First-principles data

According to r²SCAN, cubic Ca₈Co in Fm3̄m, no. 225 has a shear modulus (Hill average) of 8.87 GPa, a Young's modulus (Hill average) of 22.96 GPa, an elastic constant C11 of 24.87 GPa, an elastic constant C12 of 15.40 GPa, an elastic constant C44 of 13.49 GPa and a Poisson's ratio (Hill average) of 0.294.
According to HSE, Mn3Pt12Cu in P4/mmm has a calculated band gap of 0.0 eV.
According to GGA-PBEsol, tetragonal GeO₂ (germanium(IV) oxide) in I4/m, no. 87 (remark: doubtful) has a hole mass (harmonic mean over directions) of 4.880 m_e.
At the DFT-LDA level, tetragonal As₂CaCrNi in I4̄m2, no. 119 (spins 120° spiral) shows a density of states within about 0.4 eV of the Fermi level of 0.727 states/eV per atom and a largest spin moment on one atom of 0.032 μB.
At the MS-PBEl level, orthorhombic AuFe₈ in Immm, no. 71 (no spin) (remark: doubtful: it includes the strain energy of another functional's geometry) shows an energy relative to the ferromagnetic start of 487.7 meV per Fe atom.
At the vdW-DF-cx level, orthorhombic CaIrPb₂ in Cmcm, no. 63 (+1% biaxial strain in the (001) plane) shows a calculated band gap of 0.0 eV.
According to GGA-PBEsol, orthorhombic CoCu₃Ni in Imm2, no. 44 has a density of states within about 0.2 eV of the Fermi level of 0.759 states/eV per atom, a spin polarisation near the Fermi level of -54.49 % and a largest spin moment on one atom of 1.607 μB.
At the mBEEF level, monoclinic CFe₂Ge₂ScY in Cm, no. 8 (remark: doubtful: it includes the strain energy of another functional's geometry) shows a formation energy of -0.5 eV/atom.
According to GGA-PBEsol, trigonal AsGa₆NP₄ in P3m1, no. 156 has a volume of 19 Å³/atom.
According to PET-OMat-S (machine-learned potential), hexagonal NTi₂Zn in P6₃/mmc, no. 194 has a bulk modulus of 124 GPa.
At the DFT-LDA level, orthorhombic CHfTa₂ in Cmmm, no. 65 (remark: doubtful: it includes the strain energy of another functional's geometry) shows a formation energy of -0.4 eV/atom.
According to r²SCAN-L, tetragonal CaCrRh₂ in P4/mmm, no. 123 has a density of states within about 0.2 eV of the Fermi level of 0.766 states/eV per atom, a mean Fermi velocity of 3.245 10⁵ m/s, a spin polarisation near the Fermi level of 30.23 % and a largest spin moment on one atom of 2.359 μB.
According to r²SCAN, Fe5Al6 in Immm (-0.5% biaxial strain in the (010) plane) has a magnetic moment of 0.7 μB/atom.
At the GGA-PBEsol level, orthorhombic Ir₂Sn in Pnma, no. 62 shows a formation energy of 0.0 eV/atom.
At the PET-OMat-S (machine-learned potential) level, tetragonal AgAl₃Co₃ in I4mm, no. 107 (remark: without LO-TO splitting) shows a highest zone-center phonon of 294 cm-1.
At the PET-OMAD-S (machine-learned potential) level, tetragonal MgTe₈Zn₇ in I4̄2m, no. 121 shows an elastic constant C44 of 28.43 GPa, a Poisson's ratio (Hill average) of 0.302, a longitudinal speed of sound in a polycrystal of 3.707 km/s, a transverse speed of sound in a polycrystal of 1.975 km/s and an elastic Debye temperature of 214.7 K.
According to GGA-PBEsol, Mn4PtPdNi2 in Cmmm (at 10 GPa) has a volume of 11 Å³/atom.
Experimentally, CS2 (phase not stated) at ambient pressure has a density of 1.5539 g/cm³ (157.5 K). At the HSE06+D3 level, orthorhombic CS₂ (carbon bisulfide) in Pbcn, no. 60 (at 1 GPa) shows a lattice constant a of 5.767 Å, a lattice constant b of 7.511 Å, a lattice constant c of 7.034 Å, a density of 1.660 g/cm³, a mean distance to the nearest neighbour of 1.540 Å and a shortest distance from C to its first shell of neighbours of 1.540 Å.
At the PET-MAD-S 1.6 (machine-learned potential) level, orthorhombic AsGa₂InP₂ in Pmm2, no. 25 shows a bulk modulus of 68 GPa.
In the lab, unstrained CoTa2 (I4/mcm) shows a volume of 15.49 Å³/atom (diffraction). According to GGA-PBEsol, tetragonal CoTa₂ in I4/mcm, no. 140 (+2% biaxial strain in the (110) plane) has a volume of 15 Å³/atom.
At the GGA-PBEsol level, SrY2S3 in P-3m1 (started as P-3m1 (form 1)) shows a density of states within about 0.4 eV of the Fermi level of 0.341 states/eV per atom.
According to PBEsol+DMFT, rhombohedral CoPd₅ in R32, no. 155 (-2% biaxial strain in the (0001) plane) has a largest lasting moment of a d shell in the paramagnet of 1.895 μB and a largest instantaneous moment of a d shell of 2.028 μB.
According to HISS, rhombohedral BiLiO₆Sc₂ in R3, no. 146 (-0.75% biaxial strain in the (0001) plane) has a calculated smallest direct gap of 4.839 eV and a hole mass (harmonic mean over directions) of 1.846 m_e.
According to DFT-LDA, La2MnIr3P4 in P-4m2 (remark: doubtful: it includes the strain energy of another functional's geometry) has a formation energy of -1.1 eV/atom.